| formula | symmetry | system | theory | remark | calculated band gap E_g [eV] | experiment |
|---|---|---|---|---|---|---|
| LaAgO2 | P63/mmc | (11-20) surface, 3.8 Å film | r2SCAN | - | 3.1 | - |
| cuprite (Cu2O) | - | (111)-oriented surface, 9.8 Å film | HSE03 | - | 1.6 | bulk Cu2O (Pn-3m): band gap 2.0 eV (bulk) |
| SiGe | Pmma | (100) surface, 9.9 Å film, hydrogen-capped | r2SCAN | - | 1.3 | Si0.5Ge0.5 (alloy, amorphous): optical gap 1.45 eV (film, hydrogenated a-Si,Ge:H, about 50 at.% Ge, glow discharge, Tauc plot) |
| ScGaN2 | #156 | (11-20)-oriented surface, 10.1 Å film | PBEsol | - | 1.9 | - |
| GeSiO4 | #113 | (100)-oriented surface, 4.3 Å film | HSEsol | - | 5.0 | - |
| TiGeO4 | #65 | - | HSE06 | - | 2.9 | - |
| MgHgSeTe | #160 | (11-20)-oriented surface, 8.9 Å film | HSE06@PBE | - | 2.2 | - |
| SnGeSeTe | #6 | - | HSE06@PBE | - | 0.6 | - |
| Cu | - | film with its surfaces parallel to the (111) planes, about 10 Å thick | r2SCAN | - | 0.0 | - |
| InCl | #63 | (001)-oriented surface, 11.2 Å film | PBE | - | 1.8 | - |
| Hf3Si3N8 | Pm | - | HSE06@PBE | - | 3.5 | - |
| Ge | - | (001)-oriented surface, 7.2 Å film, hydrogen-capped | HSEsol | - | 2.1 | - |
| InGaSe2 | R3m | sheet, 1 layer | LDA | - | 1.5 | - |
| Sc2TaNbO8 | #1 | - | LDA | - | 2.7 | - |
| Hf2GeN4 | Imma | - | PBE0@PBE | - | 2.7 | - |
| L10 PdAu | - | (110)-oriented surface, 6.0 Å film | r2SCAN | - | 0.0 | - |
| GaP | - | - | GW (G₀W₀@PBEsol) | - | 2.0 | band gap 2.25 eV (zincblende, indirect) |
| KGaF4 | #119 | (100)-oriented surface, 11.2 Å film | HSE06 | doubtful: the result may owe much to the strain of another method's geometry | 7.3 | - |
| TaV2B6 | #166 | - | rev-vdW-DF2 | - | 0.0 | - |
| BN | #42 | nanosheet, 2 layers | PBE0@PBE | - | 6.2 | BN (hexagonal, trilayer, P63/mmc): band gap 6.2 eV (few layers, doped, 3 layers, 4.7 K, scanning tunnelling spectroscopy) |
| 3C-SiC | #216 | - | r2SCAN+D3(BJ) | - | 1.7 | band gap 2.2 eV (3C, 298 K) |
| SnBiSbTe4 | C2/m | - | HSE06@PBE | - | 0.4 | - |
| Ni2Cu5 | #12 | (100)-oriented surface, 4.0 Å film | PBE | - | 0.0 | - |
| GeSe2 | I-42d | - | HSE06 | - | 2.5 | GeSe2 (amorphous): optical gap 2.2 eV (optical absorption) |
| HfGeTiSiO8 | #119 | - | WC | - | 0.9 | - |
| GeBiSbTe4 | R3m | sheet, 2 layers | HSE06 | - | 0.8 | bulk GeBiSbTe4 (trigonal, R-3m): band gap 0.2 eV |
| YAlO3 | #167 | (11-20)-oriented surface, 10.6 Å film | WC | - | 4.1 | - |
| Mg5CdSeTe5 | Cm | - | PBEsol | - | 1.9 | - |
| cristobalite-type GeO2 | #92 | (001)-oriented surface, 7.3 Å film | HSE06@PBE | - | 3.9 | bulk GeO2 (amorphous): optical gap 5.6 eV (absorption edge, fused glass) |
| ZrSn2S6 | - | nanosheet | PBE | - | 0.9 | - |
| In2AlGaO6 | #146 | - | GW (G₀W₀@PBEsol) | - | 3.7 | - |
| BiSbSe3 | #160 | - | HSEsol | doubtful: the step to a band edge, which was taken from another method's bands, may not hold here | 0.1 | - |